Computed values

Within PET-OMAD-S (machine-learned potential), Cs2 Ge1 I4 (I4/mmm) (remark: without LO-TO splitting) is found to have a top optical phonon of 89 cm⁻¹.

Within DFT (r2SCAN), Al2 Ge4 Mn6 Sc1 (P-6m2) (AFM stacking of FM (10-11) layers) is found to have a net moment of 0.0 μB per atom.

Within optB88-vdW, Hg4 Mg1 S5 (P6<sub>3</sub>mc) (remark: doubtful: the gap is so narrow that the bands may be crossed or inverted) is found to have a calculated band gap of 0.1 eV.

Within vdW-DF3-opt1, cubic perovskite rubidium tantalate is found to have a mean electron mass of 0.40 electron masses.

In the lab, unstrained BeO (P63mc) shows a volume of 6.90 Å³/atom (diffraction). Within r2SCAN+rVV10, wurtzite beryllium monoxide (P6<sub>3</sub>mc) (-1.2% [1-100] uniaxial strain) is found to have a volume of 7 Å³ per atom.

In the lab, ZrO2 (P21/c) shows a volume of 11.70 Å³/atom (diffraction). Within rigid-ion Morse (force field), ZrO2 (C2/m) is found to have a volume of 15 Å³ per atom.

Ba1 I1 Pb1 (R-3m) was studied in rev-vdW-DF2, where its volume equals 43 Å³ per atom.

Al4 In1 P1 Sb4 (I-4) was studied in TASK, where its mean electron mass equals 0.30 electron masses.

Within hybrid DFT (HSE06), barium dicarbide (C2/m) is found to have a mean distance from the Ba site to its 9 nearest neighbours of 3.100 Å.

Co2 Fe1 Pt3 (Cm) was studied in optB88-vdW, where its net moment equals 1.2 μB per atom.

Within HSE06+D3(BJ), C<sub>4</sub>H<sub>9</sub>NO<sub>2</sub>Se (P-1) (-1% [010] uniaxial strain) is found to have a calculated band gap of 5.1 eV.

Au1 Mn2 Ru1 Sb2 (P-4m2) was studied in MACE-MPA-0 (machine-learned potential), where its elastic constant C44 equals 28.70 GPa, its Poisson's ratio (Hill average) equals 0.372, its longitudinal speed of sound in a polycrystal equals 3.667 km/s, its transverse speed of sound in a polycrystal equals 1.656 km/s and its elastic Debye temperature equals 203.2 K.

Experiment gives unstrained Cs1 Hg1 Se3 Y1 (orthorhombic, Cmcm) a band gap of 2.54 eV (single crystal, (001) face, measured on (001) crystal face). Within GW (G0W0@HSE06), Cs1 Hg1 Se3 Y1 (Cmcm) (-0.75% [010] uniaxial strain) is found to have a calculated band gap of 2.8 eV.

Within rVV10, Ag2 Cl8 Hg2 Pd1 (C2/m) is found to have a hole mass (harmonic mean over directions) of 1.211 m_e.

Within DFT (LDA), calcium dioxide (C2/c) is found to have a hole mass (harmonic mean over directions) of 2.299 m_e.

Within PET-OMAD-S (machine-learned potential), Al2 Ba1 O6 Zr1 (P4/mmm) (under 20 GPa) is found to have a volume of 10 Å³ per atom.

vanadium(IV) oxide (Fm-3m) (lattice parameters set to WO<sub>2</sub> values) was studied in DFT (r2SCAN), where its density of states within about 0.2 eV of the Fermi level equals 0.796 states/eV per atom, its mean Fermi velocity equals 1.364 10⁵ m/s, its spin polarisation near the Fermi level equals 99.87 %, its shear modulus (Hill average) equals 79.39 GPa, its Young's modulus (Hill average) equals 202.2 GPa and its elastic constant C11 equals 438.7 GPa.

Within DFT (PBEsol), Cu7 Ni1 (I4/mmm) is found to have an elastic constant C33 of 218.4 GPa, an elastic constant C44 of 100.8 GPa, a Poisson's ratio (Hill average) of 0.337, a longitudinal speed of sound in a polycrystal of 5.296 km/s, a transverse speed of sound in a polycrystal of 2.628 km/s and an elastic Debye temperature of 392.9 K.

Within DFT (r2SCAN), Al3 Hf1 Ni1 Pt2 Zr2 (Cm) is found to have a density of states within about 0.4 eV of the Fermi level of 0.412 states/eV per atom.

Within DFT (r2SCAN), Ni1 Pt1 Ru1 Si3 (Pm) is found to have a density of states within about 0.4 eV of the Fermi level of 0.270 states/eV per atom.

Within DFT (r2SCAN), Ba5 In1 (P4/mmm) is found to have a lattice constant a of 4.344 Å, a lattice constant c of 18.13 Å, a density of 3.891 g/cm³, a mean distance to the nearest neighbour of 3.996 Å, a shortest distance from In to its first shell of neighbours of 3.648 Å and a longest distance from In to its first shell of neighbours of 3.648 Å.

Within WC, Al4 Pt2 Ti1 (R-3m) is found to have a density of states within about 0.2 eV of the Fermi level of 0.559 states/eV per atom, a spin polarisation near the Fermi level of 55.77 % and a largest spin moment on one atom of 0.555 μB.

Cd2 Mg1 N4 W1 (I-42m) (lattice parameters set to MgZn<sub>2</sub>WN<sub>4</sub> values) was studied in hybrid DFT (HSE06), where its calculated band gap equals 3.1 eV.

As1 Ca1 Na1 (F-43m) (lattice parameters set to NaCaP values) was studied in r2SCAN50, where its calculated band gap equals 4.6 eV.

C<sub>14</sub>H<sub>4</sub>S<sub>12</sub> (P2<sub>1</sub>) (-2.4% [100] uniaxial strain) was studied in HSE06+D3, where its calculated smallest direct gap equals 2.175 eV.

RbLiGeF6 (P312) was studied in G0W0+BSE, where its binding energy of the lowest direct exciton equals 3.213 eV, its energy of the lowest bright exciton equals 8.577 eV and its refractive index at 589 nm with excitons equals 1.383.

Within rSCAN, Cr1 O6 Rh1 Tl1 (P312) is found to have a spin polarisation near the Fermi level of -24.69 %.

Within r2SCAN+rVV10, Al5 Ni1 Ti4 (P4/mmm) is found to have an energy of formation of -0.5 eV per atom.

Within DFT (PBEsol), In1 Pt2 Si1 Zn4 (P-6m2) is found to have a volume of 16 Å³ per atom.

Within rSCAN, Sb2B2P3As (P3m1) is found to have a density of states within about 0.2 eV of the Fermi level of 0.226 states/eV per atom.

Within HISS, Ca3CoO (Pm-3m) (spins 120° spiral) is found to have a calculated band gap of 0.0 eV.

As1 Cl1 Sr2 (R-3m) was studied in hybrid DFT (HSE06), where its mean electron mass equals 0.30 electron masses.